{"compound": "Ba2Rh", "space_group": "P42/mnm", "method": "DFT (PBEsol)", "calculated electronic band gap [eV]": 0.00}
{"compound": "(100)-oriented YMnFeSi2 surface", "space_group": "I-4m2", "system": "3.8 Å film", "method": "r2SCAN+SOC", "calculated electronic band gap [eV]": 0.00}
{"compound": "Mg2ZnHgSe4", "space_group": "Cm", "method": "PBEsol+D3", "calculated electronic band gap [eV]": 1.20}
{"compound": "Sb4S2SeTe3", "space_group": "Cm", "system": "sheet, 3 layers", "method": "HISS+SOC", "calculated electronic band gap [eV]": 0.00}
{"compound": "CuBiSeTe", "space_group": "R-3m", "system": "two-dimensional (2D) nanosheet, 2 layers", "method": "HSE06+D3", "calculated electronic band gap [eV]": 0.99}
{"compound": "RhNi2Te6", "space_group": "P-31m", "method": "r2SCAN+rVV10", "calculated electronic band gap [eV]": 0.00}
{"compound": "(100)-oriented BaPt2Al2 surface", "space_group": "P4/nmm", "system": "6.6 Å film", "method": "HSE06 hybrid DFT", "calculated electronic band gap [eV]": 0.00}
{"compound": "(110)-oriented In2GeTe surface", "space_group": "I-42d", "system": "6.8 Å film", "method": "HISS", "calculated electronic band gap [eV]": 1.00}
{"compound": "Sr2VInAl2S8", "space_group": "P-42m", "method": "HSE06 hybrid DFT", "calculated electronic band gap [eV]": 2.68}
{"compound": "(001)-oriented Ru4Ni surface", "space_group": "Immm", "system": "6.5 Å film", "method": "HISS", "calculated electronic band gap [eV]": 0.00}
{"compound": "Mn3Fe2Ge3", "space_group": "Fmmm", "method": "optB86b-vdW+SOC", "calculated electronic band gap [eV]": 0.00}
{"compound": "KCaP", "space_group": "P4/nmm", "method": "DFT-LDA", "calculated electronic band gap [eV]": 1.49}
{"compound": "Hf2Rh2In", "space_group": "P4/mbm", "method": "HSE06 hybrid DFT", "calculated electronic band gap [eV]": 0.00}
{"compound": "AlSiP", "space_group": "Cm", "method": "BEEF-vdW", "calculated electronic band gap [eV]": 1.33}
{"compound": "Pb2SeTe", "space_group": "I41/amd", "system": "(100) surface, 9.4 Å film", "method": "HSE06 hybrid DFT", "calculated electronic band gap [eV]": 1.04, "expt.": "bulk PbSe0.5Te0.5 (alloy, Fm-3m): band gap = 0.3 eV (300 K, optical gap)"}
{"compound": "(110)-oriented Zr4CrZn3 surface", "space_group": "P4/mmm", "system": "4.6 Å film", "method": "HSE06 hybrid DFT", "calculated electronic band gap [eV]": 0.00}